Simulation summary

- vanadium pentoxide in #2, +1% [100] uniaxial strain: rVV10 (remark: doubtful) calculated band gap 1.77 eV; vs measured: unstrained V2O5 (Pmmn): band gap 2.06 eV (powder, diffuse reflectance)
- zinc-blende gallium antimonide: M06-SX calculated smallest direct gap 1.051 eV; vs measured: band gap 0.8 eV (80 K, optical absorption edge)
- PtRu in #123: r2SCAN+SOC density of states within about 0.2 eV of the Fermi level 1.356 states/eV per atom
- CaPdH2 in R-3m: M06-2X calculated smallest direct gap 3.578 eV
- O6PbSiTe in #149, constrained to the PbGeTeO6 lattice: DFT-PBEsol static permittivity 20.9
- In2Ga4NP4As in P1: DFT-PBEsol volume 20.3 Å³/atom
- Hf2PtNiGe2 in R3m, on the lattice of Ti2PtNiGe2: DFT-HSE06 lowest optical phonon at the zone centre (negative if imaginary) 100.8 cm⁻¹
- Be2CdPbSe4 in #82: r2SCAN+rVV10+SOC energy of formation -0.65 eV/atom
- AuGa2InLa in #5: DFT-r2SCAN volume 22.1 Å³/atom
- CdS2SeZn2 in #160: DFT-PBEsol energy of formation -0.68 eV/atom
- MoNb2O8 in #1: DFT-r2SCAN energy of formation -2.59 eV/atom
- AlIn2Pd9 in #71, +2.4% (001) biaxial strain: DFT-HSE06 calculated band gap 0.00 eV
- CuGaAl in P4/nmm: MACE-MPA-0 (machine-learned potential) elastic Debye temperature 340.3 K
- BaPdZn2 in R-3m, +2.4% biaxial strain in the (0001) plane: DFT-r2SCAN density of states within about 0.2 eV of the Fermi level 0.528 states/eV per atom, mean Fermi velocity 5.444 10⁵ m/s, energy relative to the unstrained cell 12.29 meV/atom, mean in-plane stress, positive in tension 3.290 GPa
- Al3Cu2Sr in #191: DFT-PBEsol energy of formation -0.30 eV/atom
- C2NbV in #187: DFT-r2SCAN density of states within about 0.2 eV of the Fermi level 0.566 states/eV per atom, mean Fermi velocity 4.535 10⁵ m/s, Drude plasma energy (mean over directions) 5.351 eV, Drude plasma energy (in the basal plane) 4.616 eV, Drude plasma energy (along c) 6.579 eV, resistivity times mean free path, ρλ (mean over directions) 8.476 10⁻¹⁶ Ω m²